Calculated properties

Within DFT (r2SCAN), Hg3ZnS4 (space group P-43m) is found to have a calculated VBM–CBM gap of 0.40 eV. Within evGW@r²SCAN, SiBr3 (space group R-3) (at 2 GPa) is found to have a calculated VBM–CBM gap of 7.04 eV. monoclinic ordered Mg₀.₈Zn₀.₂S₀.₄Te₀.₂Se₀.₄ (space group Cm) was studied in hybrid DFT (HSE06), where its calculated VBM–CBM gap equals 2.60 eV. Z-phase TaCrN (space group P4/nmm) was studied in rev-vdW-DF2, where its calculated VBM–CBM gap equals 0.00 eV. Within HISS+SOC, tetragonal YScCuAg (space group P4mm) (at the lattice parameters of YScAuAg) is found to have a calculated VBM–CBM gap of 0.00 eV. Ga4Al3P3Sb4 (space group R3m) (+2.25% shear strain between [0001] and [1-100]) was studied in DFT-PBEsol, where its calculated VBM–CBM gap equals 0.00 eV. tetragonal AgIn₂AsS₂ (space group I4̄m2) was studied in PBE0, where its calculated VBM–CBM gap equals 1.45 eV. ZrTaNb2Ge2 (space group P4mm) was studied in optB86b-vdW, where its calculated VBM–CBM gap equals 0.00 eV. Pt5Ga (space group P2/m) was studied in hybrid DFT (HSE06), where its calculated VBM–CBM gap equals 0.00 eV. Within HLE17, Ga2Al4P3As3 (space group P3m1) is found to have a calculated VBM–CBM gap of 1.79 eV. Within DD-r²SCANH, orthorhombic SO₂ (space group Fdd2) is found to have a calculated VBM–CBM gap of 7.29 eV. rhombohedral Pb₃Sn₂S₄Se (space group R3m) (under biaxial strain of +1.6% in the (0001) plane, other dimensions fixed) was studied in DFT (r2SCAN), where its calculated VBM–CBM gap equals 0.33 eV. Within DFT (r2SCAN), rocksaline MgMoN₂ is found to have a calculated VBM–CBM gap of 0.86 eV. monoclinic ordered CdSnP₁.₅Sb₀.₅ (space group C2) (under biaxial strain of +4.5% in the (010) plane, other dimensions fixed) was studied in HISS, where its calculated VBM–CBM gap equals 0.70 eV. Ta3Cu (space group P4/mmm) was studied in DFT (r2SCAN), where its calculated VBM–CBM gap equals 0.00 eV. Within hybrid DFT (HSE06), NaCaAs (space group F-43m) is found to have a calculated VBM–CBM gap of 2.32 eV. As measured, unstrained Cu (Fm-3m) has a band gap of 0 eV (a metal, no gap). Within DFT (r2SCAN), Cu (+2% [001] uniaxial strain, lateral dimensions fixed) is found to have a calculated VBM–CBM gap of 0.00 eV. Experiment gives CaMoO4 (I41/a) a band gap of 3.87 eV (powder, optical band gap). scheelite-type CaMoO₄ (space group I4₁/a) was studied in GW (G₀W₀@r²SCAN), where its calculated VBM–CBM gap equals 5.53 eV. Within DFT-PBEsol, hexagonal Ir₅In (space group P6̄2m) (at the lattice parameters of Pt₅In) is found to have a calculated VBM–CBM gap of 0.00 eV. AgAuZnCl4 (space group I-4) was studied in DFT (r2SCAN), where its calculated VBM–CBM gap equals 1.91 eV. tetragonal LiLa₂CuO₂S₂ (space group P4̄m2) ((100) biaxial strain, ε = +1.6%) was studied in DFT-PBEsol, where its calculated VBM–CBM gap equals 1.94 eV. In experiments on unstrained MgGeP2 (sphalerite, F-43m), the band gap is 2.0 eV. Within DFT (r2SCAN), MgGeP2 (space group I-42d) (+2.25% shear strain between [100] and [001]) is found to have a calculated VBM–CBM gap of 1.70 eV. Within DSH, SrBiAsO6 (space group P312) (-2.4% biaxial strain in the (0001) plane) is found to have a calculated VBM–CBM gap of 5.44 eV. tetragonal Ag₂CdGeTe₄ (space group I4̄2m) (at the lattice parameters of Ag₂CdSiTe₄) was studied in r²SCAN0, where its calculated VBM–CBM gap equals 1.37 eV. hexagonal Hf₄ZnSnN₂ (space group P6̄m2) was studied in hybrid DFT (HSE06), where its calculated VBM–CBM gap equals 0.00 eV. Within DFT (LDA), GaAl2As2Sb (space group I-4m2) is found to have a calculated VBM–CBM gap of 0.94 eV. monoclinic CuPdIn (space group C2/m) was studied in DFT (LDA), where its calculated VBM–CBM gap equals 0.00 eV. Within HISS, Mg3ZnSeTe3 (space group Cm) is found to have a calculated VBM–CBM gap of 2.90 eV. Al3PAs2 (space group P63mc) was studied in hybrid DFT (HSE06), where its calculated VBM–CBM gap equals 2.35 eV. Within r²SCAN0+SOC, rhombohedral Mg₃Hg₄S₅Se₂ (space group R3m) is found to have a calculated VBM–CBM gap of 1.90 eV. trigonal InGa₂Al₃Sb₆ (space group P3m1) was studied in hybrid DFT (HSE06), where its calculated VBM–CBM gap equals 0.77 eV. Experimentally, As2SSe2 (amorphous) has an optical gap of 1.94 eV. monoclinic As₂SSe₂ (space group C2/m) was studied in B3PW91, where its calculated VBM–CBM gap equals 1.47 eV.